- SnSi4C5 (I-4m2), -3% biaxial strain in the (100) plane: PET-OMAD-S (machine-learned potential) ΔE vs. the undeformed cell 31.48 meV atom⁻¹, mean in-plane normal stress in the tension-positive convention -15.24 GPa
- KCl (potassium chloride), -2.4% biaxial strain parallel to (001): DFT (PBE) atomic volume 31.2 A^3/atom; vs experimental value: unstrained KCl (Fm-3m): volume 30.94 Å³/atom (diffraction)
- LiRuSn₄ (I4/mcm, no. 140): SevenNet-l3i5 (machine-learned potential) atomic volume 21.2 A^3/atom; vs experimental value: volume 20.43 Å³/atom (diffraction)
- Mg₃Sb₂ (magnesium antimonide) (Pn-3m, no. 224): DFT (PBEsol) heat of formation -0.25 eV/atom; vs experimental value: Mg3Sb2 (P-3m1): formation enthalpy -68.1 kcal/mol
- Bi₂RuFeO₆ (R3, no. 146): r2SCAN meta-GGA DOS near EF (about ±0.2 eV) 0.358 states/eV per atom, degree of spin polarisation around EF -99.78 %, max. atomic spin moment ms 3.903 μ_B
- TiMoCr₂C₂ (P4mm, no. 99): SevenNet-0 (machine-learned potential) (remark: without LO-TO splitting) maximum zone-center phonon frequency (no LO-TO splitting) 760 cm-1
- AlB₃P₄ (Imm2, no. 44): HSE06@PBE theoretical band gap Eg 1.09 eV
- HfSi₃C₂Ge₂ (P3m1, no. 156): DFT (PBEsol) DOS near EF (about ±0.2 eV) 0.291 states/eV per atom
- Ti₂SiPb (P-6m2, no. 187): DFT-LDA atomic volume 18.7 A^3/atom
- HfPtSi (F-43m, no. 216): r2SCAN meta-GGA heat of formation -1.10 eV/atom
- Cd₅Se₄Te (I-4m2, no. 119): DFT (PBE) effective mass of electrons 0.05 m0
- β-silicon nitride: HSE06@PBE theoretical minimum direct energy gap 5.961 eV; vs experimental value: Si3N4 (c (cubic), Fd-3m): band gap 4.8 eV
- Mn₃RhN (Pm-3m, no. 221): DFT-LDA wavenumber of the lowest-lying optical phonon at the Brillouin zone centre (negative if imaginary) -120.7 cm-1
- Be3AlPBi2 (P-6m2): DFT (PBE) heat of formation 0.26 eV/atom
- GeSi₄C₅ (I-4m2, no. 119): DFT (PBE) atomic volume 10.8 A^3/atom
- H₂MnO₂, isolated sheet: PW91 net magnetic moment μ 1.00 μB per atom
- CoNiSi (F-43m): DFT-LDA DOS near EF (about ±0.2 eV) 1.497 states/eV per atom, average electron speed at the Fermi level 2.037 10⁵ m/s, degree of spin polarisation around EF -57.19 %, max. atomic spin moment ms 0.812 μ_B
- BaSrZr₂O₆ (Amm2, no. 38), -0.5% strain applied along the [001] axis: DFT (PBEsol) ΔE vs. the undeformed cell 0.260 meV atom⁻¹, σ (uniaxial, tension positive) -1.013 GPa
- WRuIr2O8 (Pmmm): LAK (remark: doubtful: it includes the strain energy of another functional's geometry) heat of formation -1.42 eV/atom
- SnAl₂ (Immm, no. 71): PET-OMAD-S (machine-learned potential) atomic volume 20.0 A^3/atom
- Pb₈Cd₂S₅Te₅ (Cm, no. 8): SevenNet-0 (machine-learned potential) heat of formation -0.46 eV/atom
- TaW₂Mo (C2/c, no. 15): r2SCAN+rVV10 (remark: doubtful: it includes the strain energy of another functional's geometry) heat of formation -0.08 eV/atom
- In2SbAs (P-4m2): DFT (PBEsol) atomic volume 31.4 A^3/atom
- NbV2O6 (P-3m1): PBE+U net magnetic moment μ 0.33 μB per atom